Computed values

compound; space group; system; method; remark; net spin moment [μ_B/atom]; observed
TaNi7; Fm-3m; -; LDA; doubtful; 0.00; -
Pb2FeTaO6; Pmm2; uniaxial [001] strain of +1%; HSE12s; not the ground state; 0.50; -
ScTi2NbO7; Cmcm; at the lattice parameters of Lu2ScNbO7; optPBE-vdW; -; 0.18; -
CrPdP; P-62m; two-up, one-down spin sequence; HSE06; -; 0.35; -
RbIn2TiCl6; R3; +1.5% biaxial strain in the (0001) plane; PBEsol+SOC; -; 0.10; -
RuGe3O8; Immm; -; PBEsol; -; 0.16; -
γ-MnS; P6_3mc; collinear uudd ordering; BLYP; -; 0.00; -
RuNiSi; P4/nmm; -; PBEsol; -; 0.22; -
UAs; Pm-3m; -; mTASK; -; 1.49; -
YbFe2Ge2; I4/mmm; spins alternating (110) planes; BLYP; 4f moments left out; 0.00; -
Fe5Co2Ni; Cmm2; uniaxial [100] strain of +1%; SOGGA; -; 2.01; -
MnCo3Ga2; P-3m1; at 6 GPa; OFR2; -; 0.77; -
Fe3SnSe2; P6_3/mmc; -; r²SCAN+rVV10; -; 1.26; -
Co3CuNi4; Cm; biaxial ε_∥ = +1.5%, (001) plane; HSE06; doubtful: the cells may be in different spin or electronic states, so their differences needn't come from the stated change; 1.15; -
Pt2Fe5Pd; Imm2; at the lattice parameters of Mn2Fe5Pd; PBEsol; doubtful; 0.61; -
LaIrSbO6; P312; -; MS-B86bl; -; 0.11; -
V2SnPt2S10; Cm; at the lattice parameters of V2SnPt2Se10; rVV10; -; 0.14; -
FeAu7; I4/mmm; -; r2SCAN; -; 0.00; -
IrCo5Ni4; P3m1; -; r2SCAN; -; 1.29; -
YCo3; R-3m; uniaxial [0001] strain of +2.4%; vdW-DF-cx; -; 0.81; YCo3 (R-3m): net moment 0.45 μB/atom (by vibrating-sample magnetometry, on a powder)
TaRuPd4; F-43m; -; PBEsol+SOC; -; 0.15; -
PdFeCl4; I-4; spins up-down-up-down; WC; -; 0.00; -
NbV4Co; F-43m; -; HISS; -; 0.55; -
TiCo2Sn; P4/mmm; -0.5% biaxial strain in the (001) plane; LDA; -; 0.31; unstrained TiCo2Sn (Fm-3m): saturation moment per atom 0.482 μB (at 4.2 or 5 K)